Calculated properties

PBEsol predicts that In3ScN4 in P3m1 (on the lattice of In3AlN4) has an elastic stiffness constant C<sub>13</sub> of 139.7 GPa, an elastic stiffness constant C<sub>33</sub> of 251.2 GPa, an elastic stiffness constant C<sub>44</sub> of 38.36 GPa, an isotropic Poisson ratio (VRH) of 0.384, a longitudinal acoustic velocity (polycrystalline average) of 6.116 km s⁻¹ and a polycrystalline transverse sound velocity of 2.650 km s⁻¹. PBEsol predicts that wurtzite GaN (+3% isotropic strain within the (0001) plane) (remark: without LO-TO splitting) has a highest Γ-point phonon frequency of 655 1/cm. As measured, unstrained GaN (P63mc) has a highest zone-centre phonon of 692 cm⁻¹ (300 K, inelastic x-ray scattering). MS2 predicts that IrCu<sub>3</sub> in #65 has an electronic density of states near the Fermi level (within about 0.2 eV) of 0.555 states/eV per atom and an average v<sub>F</sub> of 5.085 10⁵ m/s. PET-OMat-S (machine-learned potential) gives L12 Au<sub>3</sub>Ni in #221 (under 8 GPa pressure) (remark: without LO-TO splitting) a highest Γ-point phonon frequency of 184 1/cm. SCAN gives LaLuNi<sub>2</sub>O<sub>6</sub> in #44 (FM spin arrangement) an electronic density of states near the Fermi level (within about 0.2 eV) of 0.094 states/eV per atom, a DOS spin polarization near E<sub>F</sub> of 100 % and a maximum local spin moment of 1.027 μB. PBEsol gives MoNiSi2 in P21 an average distance from the Mo site to its 13 nearest neighbors of 2.692 angstrom. PBEsol predicts that K₂TiMoO₆ (potassium titanium molybdenum oxide) in P4/mmm (under an applied pressure of 20 GPa) has a volume per atom of 10.9 Å3/atom. MACE-MPA-0 (machine-learned potential) gives Hg<sub>2</sub>SSe in #166 a Hill-averaged shear modulus G<sub>H</sub> of 18.20 GPa, a Young's modulus E in the Hill approximation of 49.58 GPa, an elastic stiffness constant C<sub>11</sub> of 83.89 GPa, an elastic stiffness constant C<sub>12</sub> of 47.82 GPa, an elastic stiffness constant C<sub>13</sub> of 47.06 GPa and an elastic stiffness constant C<sub>33</sub> of 87.22 GPa. AM05 predicts that a sheet of Hf2Pt2Se3S5 has a valence band maximum below the vacuum level of 5.60 eV. rVV10 predicts that a two-dimensional crystal of Fe<sub>2</sub>AsI (uniaxial strain of +0.5% in the sheet plane, transverse to the shortest primitive vector) has an electronic density of states near the Fermi level (within about 0.2 eV) of 0.669 states/eV per atom, a DOS spin polarization near E<sub>F</sub> of 3.41 % and a maximum local spin moment of 2.433 μB. PBEsol predicts that Cd<sub>4</sub>Se<sub>3</sub>Te in #8 (shear strain of +3.38% between the [010] and [100] directions) has a strain energy per atom of 1.161 meV/atom and a shearing stress of 0.370 GPa. PBE+D2 gives LiBr in P63/mmc (-3% biaxial strain in the (10-10) plane) a volume per atom of 18.9 Å3/atom. As measured, unstrained LiBr (Fm-3m) has a volume of 20.81 Å³/atom (diffraction).